Computed values

crystal; space group; system; theory; result; experimental value
WGeSi2O8; P3m1; -; r2SCAN meta-GGA; "calculated density 2.853 g/cm3; average nearest-neighbor distance 1.690 Å; length of lattice vector a 5.359 Å; c-axis length 10.31 Å; mean distance between the tungsten site and the 4 closest atoms 1.779 Å"; -
NaBeAs; P63/mmc, #194; -; DFT (PBE); "calculated density 3.094 g/cm3; average nearest-neighbor distance 2.529 Å; length of lattice vector a 3.834 Å; c-axis length 9.016 Å; mean distance between the sodium site and the 12 closest atoms 3.159 Å"; density = 3.16 g/cm³ (Ni2In type, directly measured density), a = 3.82, c = 8.948 Å (diffraction)
La2Si2O7; Fd-3m; -0.8% uniaxial strain along [001]; DFT (PBE); "calculated density 5.820 g/cm3; average nearest-neighbor distance 1.973 Å; shortest La–neighbor distance in the first coordination shell 2.178 Å; maximum first-shell bond length around lanthanum 2.178 Å; average transverse strain 0.255 %"; unstrained La2Si2O7 (type G (pseudo-orthorhombic, P21/n), P21/c): density = 4.71 g/cm³ (powder, X-ray density)
AgBaBi; P-6m2, #187; -; DFT (PBEsol); "calculated density 7.691 g/cm3; average nearest-neighbor distance 3.105 Å; length of lattice vector a 4.873 Å; c-axis length 4.768 Å; mean distance between the silver site and the 3 closest atoms 2.813 Å"; -